DFT results

When Zr2Nb3C2N3 in Cm is calculated with MACE-MPA-0 (machine-learned potential), the formation enthalpy is -1.05 eV atom⁻¹.
We ran PBE on Hg4Zn6Te5SSe4 in Pm and found that its formation enthalpy is -0.37 eV atom⁻¹.
When Co5NiCu2 in P2/m is calculated with PBEsol, the formation enthalpy is 0.07 eV atom⁻¹.
We ran r2SCAN on Lu3YO6 in Pm (remark: doubtful: it includes the strain energy of another functional's geometry) and found that its formation enthalpy is -3.96 eV atom⁻¹.
When ScGa2AlO6 in R3 is calculated with PBE, the formation enthalpy is -2.49 eV atom⁻¹.
We ran r2SCAN+rVV10 on NbSSe in R3m and found that its formation enthalpy is -1.10 eV atom⁻¹.
When WMoTe4 in Pmma is calculated with rSCAN (remark: doubtful: it includes the strain energy of another functional's geometry), the formation enthalpy is -0.21 eV atom⁻¹.
When Hf3Si3N8 in Imm2 is calculated with PBEsol, the formation enthalpy is -1.23 eV atom⁻¹.
When InAl4 in I4/mmm is calculated with PET-OMat-S (machine-learned potential), the formation enthalpy is 0.09 eV atom⁻¹.
We ran PBE on ZrTi in C2/m and found that its formation enthalpy is 0.05 eV atom⁻¹.
We ran SevenNet-l3i5 (machine-learned potential) on GaIn3O6 in R3 and found that its formation enthalpy is -1.61 eV atom⁻¹.
When Hg4SeTeS2 in Pmm2 is calculated with LDA, the formation enthalpy is -0.21 eV atom⁻¹.
We ran SevenNet-0 (machine-learned potential) on AgBP2S6 in C2 (remark: doubtful: it includes the strain energy of another functional's geometry) and found that its formation enthalpy is -0.16 eV atom⁻¹.
When Cs3RbH4 in Pm-3m is calculated with PBE+D3, the formation enthalpy is -0.18 eV atom⁻¹.
We ran PBE on In2Ga2AsN3 in Fmm2 and found that its formation enthalpy is -0.10 eV atom⁻¹.
We ran LAK on SrTiTe3 in P63/mmc (remark: doubtful: it includes the strain energy of another functional's geometry) and found that its formation enthalpy is -0.92 eV atom⁻¹.
When Ni2SbPS6 in P31m is calculated with SevenNet-l3i5 (machine-learned potential) (remark: doubtful: it includes the strain energy of another functional's geometry), the formation enthalpy is -0.16 eV atom⁻¹.
We ran PBEsol on Sc2Zn2InGaO8 in Cm and found that its formation enthalpy is -2.23 eV atom⁻¹.
When Ga5P2As2Sb in I-4m2 is calculated with PBE (remark: doubtful: it includes the strain energy of another functional's geometry), the formation enthalpy is -0.31 eV atom⁻¹.
We ran SCAN on Ti6CN5 in P2/m (remark: doubtful: it includes the strain energy of another functional's geometry) and found that its formation enthalpy is -1.85 eV atom⁻¹.
We ran MACE-MPA-0 (machine-learned potential) on BaCl2 in P-62m and found that its formation enthalpy is -2.66 eV atom⁻¹. Experiment gives BaCl2 (Pnma) a formation enthalpy of -855 kJ/mol (298 K).
We ran MACE-MPA-0 (machine-learned potential) on KSn4P3O12 in R3c and found that its formation enthalpy is -2.11 eV atom⁻¹.
When zincblende CuI is calculated with r2SCAN, the formation enthalpy is -0.31 eV atom⁻¹. Measurements on it find a formation enthalpy of -67.8 kJ/mol, or -0.351 eV/atom (298.15 K).
We ran PBE on ZrTiGe2Si2 in P2 and found that its formation enthalpy is -0.48 eV atom⁻¹.
When In5GaAsN5 in Cm is calculated with LDA, the formation enthalpy is -0.29 eV atom⁻¹.
We ran LDA on SnC3Si12 in I-4m2 and found that its formation enthalpy is 0.34 eV atom⁻¹.
We ran PBE+D3(BJ) on a freestanding sheet of MgZnCl4 in C2/m (1L) and found that its formation enthalpy is -1.54 eV atom⁻¹.
We ran WC on PdSn4 in Ccce (remark: doubtful: it includes the strain energy of another functional's geometry) and found that its formation enthalpy is -0.27 eV atom⁻¹. As measured, it has a formation enthalpy of -135 kJ/mol.
When η-AuSn4 in Ccce is calculated with PBEsol, the formation enthalpy is -0.13 eV atom⁻¹. Experiment gives AuSn4 (η, Aea2) a formation enthalpy of -38.7 kJ/mol, or -0.0802 eV/atom (273 K).
We ran PBE on NbW3C4 in Imm2 and found that its formation enthalpy is -0.20 eV atom⁻¹.
When Cu2Sb in P4/nmm is calculated with PBE, the formation enthalpy is 0.01 eV atom⁻¹. Experimentally, Cu2Sb (P4/nmm) has a formation enthalpy of -11.7 kJ/mol (298 K).
When YScInN3 in I4mm is calculated with PBEsol, the formation enthalpy is -1.20 eV atom⁻¹.